Calculated properties

According to LDA, alpha-GeTe (R3m, #160) (at 1.5 GPa) (remark: without LO-TO splitting) has a highest zone-center phonon frequency of 134 cm⁻¹. Experiment gives GeTe (rhombohedral ferroelectric, R3m) at ambient pressure a highest zone-centre phonon of 127 cm⁻¹ (Raman scattering). According to PBEsol, ordered Sn0.1Si0.4Ge0.5 (I-4, #82) has a volume of 22.6 Å³ per atom. According to PBE+D3(BJ), ReSSe (Imm2, #44) has a net magnetic moment of 0.09 μB per atom. According to PBE+D3(BJ), 1T-VTe2 (P-3m1, #164) (uniaxial strain ∥ [0001]: +3%, transverse dimensions constant) has a density of states within about 0.2 eV of the Fermi level of 0.669 states/eV per atom, a mean Fermi velocity of 3.152 10⁵ m/s, a spin polarisation near the Fermi level of 6.15 %, a largest spin moment on one atom of 0.795 μB, an energy relative to the unstrained cell of 2.580 meV/atom and a uniaxial stress, positive in tension of 1.220 GPa. According to PBEsol, a sheet of WMoSe4 (+0.75% uniaxial strain along a shortest lattice vector) (remark: doubtful) has a mean electron effective mass of 0.47 electron masses. According to MACE-MPA-0 (machine-learned potential), cubic perovskite PbSnO3 (input space group Pmmm, No. 47) has a formation energy of -1.50 eV per atom. According to PBEsol, an ultrathin sheet of Sb2S3 (under an in-plane biaxial strain of -0.5%) has a lowest optical phonon at the zone centre (negative if imaginary) of 56.31 cm⁻¹. At the r2SCAN level, SrMn2As2 (P-3m1) (spins ferromagnetic) shows a net magnetic moment of 1.28 μB per atom. According to PBEsol, pseudobrookite MgTi2O5 (-1% (100) biaxial strain) (remark: doubtful) has a hole mass (harmonic mean over directions) of 1.013 m_e. At the PBEsol level, NiSi (Pmmn, #59) shows a formation energy of -0.55 eV per atom. Experiment gives NiSi (Pnma) a formation enthalpy of -89.6 kJ/mol (298 K). At the PBE level, TaWSi4 (C2/m, #12) (uniaxial strain ε = +1.5% along [100]) shows a volume of 14.3 Å³ per atom. At the bond-order (force field) level, wurtzite CdSe (uniaxial strain ε = -1% along [0001]) shows an energy relative to the unstrained cell of 0.487 meV/atom and a uniaxial stress, positive in tension of -0.593 GPa. At the PET-MAD-S 1.6 (machine-learned potential) level, BAs (P63/mmc) shows an energy relative to the zinc blende structure of 1200 meV/atom. At the PBE level, Sc2InN3 (I4/mmm) (-2.25% uniaxial strain along [001]) shows a mean transverse strain of 0.644 %. At the PBE+U level, KNaFeF4 (I4mm, #107) (at 12 GPa) shows a largest spin moment on one atom of 3.594 μB. At the r2SCAN level, K2PdCl4 (P4/mmm, #123) shows a lowest optical phonon at the zone centre (negative if imaginary) of 88.79 cm⁻¹. According to PBEsol, Ti3Zn5 (P4/mmm, #123) (remark: doubtful) has a net magnetic moment of 0.07 μB per atom. At the PBE level, HfZr5N6 (Pmmm, #47) shows a density of states within about 0.4 eV of the Fermi level of 0.309 states/eV per atom. At the PET-OMat-S (machine-learned potential) level, Ti3NbCo8 (R3m, #160) shows a volume of 12.3 Å³ per atom. According to PBE+D3(BJ), ordered VS0.5Se1.5 (P3m1, #156) has a volume of 18.1 Å³ per atom. According to EAM (force field), Au2Pb (Fd-3m) (+1.6% biaxial strain in the (001) plane) has a volume of 21.3 Å³ per atom. Measurements on unstrained Au2Pb (Fd-3m) find a volume of 20.75 Å³/atom (diffraction). According to LDA, SnSi11 (R3) (+1.5% biaxial strain in the (0001) plane) has a strain normal to the (0001) plane of -0.522 %. According to PBEsol, HfWC (P3m1) has a resistivity times mean free path, ρλ (in the basal plane) of 53.64 10⁻¹⁶ Ω m² and a resistivity times mean free path, ρλ (along c) of 47.08 10⁻¹⁶ Ω m². At the LDA level, rock-salt LiCl (Fm-3m) (-1% biaxial strain in the (001) plane) shows a mean electronic relative permittivity of 3.120, a long-wavelength refractive index (mean over directions) of 1.766 and a birefringence (extraordinary less ordinary index) of 0.003. When unstrained LiCl (Fm-3m) is measured, the refractive index is 1.646 (extrapolated to infinite wavelength). When unstrained LiCl (rocksalt, Fm-3m) is measured, the electronic permittivity is 2.7 (long-wavelength electronic).